DFT results

crystal & space group & case & functional & remark & result & lab value \\
\hline
Ba$_{3}$O$_{6}$Se & No. 148 & - & r2SCAN+rVV10 & - & ΔH$_{f}$ -2.4 eV atom⁻¹ & - \\
Ga$_{2}$NiS$_{4}$ & No. 12 & -1.5% biaxial strain in the (001) plane & PBEsol+DMFT & - & largest long-lived d-shell local moment in the paramagnetic state 1.159 Bohr magnetons; largest instantaneous d-electron local moment 1.376 Bohr magnetons & - \\
antifluorite K$_{2}$O & No. 225 & - & AFQMC & - & cohesive energy of the solid 2.662 eV atom⁻¹ & cohesive energy = 789 kJ/mol, or 2.7258 eV per atom (atomization enthalpy from thermochemical formation enthalpies) \\
Heusler Co$_{2}$FeGa & - & - & r2SCAN+rVV10 & - & calculated band-gap energy 0.0 eV & band gap = 0 eV (metallic, no gap) \\
Al$_{3}$HfNiPt$_{2}$Zr$_{2}$ & No. 8 & - & DFT (PBEsol) & - & volume per atom 17 A^3/atom & - \\
Ba$_{2}$O$_{6}$SbTl & No. 148 & - & HSE06 hybrid DFT & doubtful & m$_{h}$* (harmonic average over directions) 0.720 m_0 & - \\
Co$_{4}$CuTi$_{5}$ & No. 123 & - & EAM (force field) & - & bulk modulus K 126 GPa & - \\
AsB$_{8}$P$_{6}$Sb & No. 38 & -2.4% uniaxial strain along [001] & HSE06 hybrid DFT & - & average electron effective mass 0.29 m_0 & - \\
C$_{2}$FeLa & No. 9 & - & DFT-LDA & doubtful & ΔH$_{f}$ -0.3 eV atom⁻¹ & - \\
C$_{5}$H$_{3}$I$_{2}$N & No. 42 & at 2 GPa & HSE06+D3 & - & average electron effective mass 0.73 m_0 & - \\
FeAlO4 & P21/c & - & DFT (PBEsol) & not the ground state & volume per atom 9 A^3/atom & - \\
Al$_{4}$Co$_{5}$Ge & No. 123 & - & DFT-LDA & - & net magnetization 0.1 μB/atom & - \\
Cd$_{2}$SSnTe$_{2}$ & No. 44 & on the lattice of SnGe2STe2 & BLYP & - & density of states within about 0.2 eV of the Fermi energy 0.227 states/eV per atom & - \\
C$_{4}$Hf$_{5}$O & No. 166 & -1% uniaxial strain along [11-20] & r2SCAN meta-GGA & - & density of states within about 0.2 eV of the Fermi energy 0.265 states/eV per atom; total energy per atom referenced to zero strain 1.694 meV per atom; uniaxial normal stress (compression negative) -4.362 GPa & - \\
W7Ni & I4/mmm & - & PBEsol+DMFT & - & largest long-lived d-shell local moment in the paramagnetic state 0.121 Bohr magnetons; largest instantaneous d-electron local moment 1.070 Bohr magnetons; quasiparticle mass enhancement 1.101 & - \\
CCrGaMo & No. 164 & - & DFT (PBEsol) & - & density of states within about 0.2 eV of the Fermi energy 0.761 states/eV per atom & - \\